Simulation summary

IrNiCuAl [Pmmm] by r²SCAN (remark: doubtful) => lattice constant a 3.444 Å
trigonal Ni2CoCuIn2 [P3m1] by PBEsol => density of states within about 0.2 eV of the Fermi level 0.646 states/eV per atom, spin polarisation near the Fermi level -5.58 %, largest spin moment on one atom 0.609 μB
monoclinic C20H8N2S4 [P21/c] by HSE06+D3 => volume 12.0 Å³/atom [observed: volume 11.75 Å³/atom (173 K, diffraction)]
orthorhombic ZrIrCo [Imma], under biaxial strain of -1.5% in the (010) plane, other dimensions fixed by PBEsol => density of states within about 0.2 eV of the Fermi level 1.083 states/eV per atom, energy relative to the unstrained cell 12.31 meV/atom, mean in-plane stress, positive in tension -9.111 GPa